{"compound": "InTe", "space_group": "C2/m", "method": "r2SCAN+D3(BJ)", "calculated lowest direct bandgap [eV]": 0.466, "experiment": "InTe (tetragonal TlSe-type, I4/mcm): band gap 0.4 eV (77 K, scanning tunnelling spectroscopy)"}